Computed values

HSEsol predicts that CuIn$_{2}$O$_{4}$ [Fd$\bar{3}$m] has a highest spin moment of any atom of 0.808 Bohr magnetons.
AM05 gives cubic cesium manganese fluoride a highest spin moment of any atom of 4.572 Bohr magnetons. Experimentally, it has an ordered moment of 4.77 μB (for Mn, 10 K, neutron powder diffraction).
PBEsol predicts that a (1 0 0)-oriented copper metavanadate surface [P$\bar{1}$] (6.9 Å film) has a highest spin moment of any atom of 0.542 Bohr magnetons.
HSE06 gives NaNdS2 [R-3m] a highest spin moment of any atom of 2.982 Bohr magnetons.
PBE predicts that BaMoAs$_{2}$O$_{8}$ [C2/m] has a highest spin moment of any atom of 0.995 Bohr magnetons.
vdW-DF-cx predicts that an Au-on-Cu substitution in tolbachite (copper(II) chloride) (25% Au) has a highest spin moment of any atom of 0.018 Bohr magnetons.
PBE predicts that a N-on-O substitution (next to 4 Al) in Al$_{4}$SiO$_{8}$ [C2/m] (6.25% N) (remark: doubtful) has a highest spin moment of any atom of 0.240 Bohr magnetons.
LAK gives MnFe$_{2}$Al [Immm] (under +0.75% of biaxial strain in the (100) plane ({110} on the underlying cubic axes)) (remark: doubtful: the moment doesn't fit the electron count, so bands are partly filled on this k-mesh) a highest spin moment of any atom of 3.575 Bohr magnetons.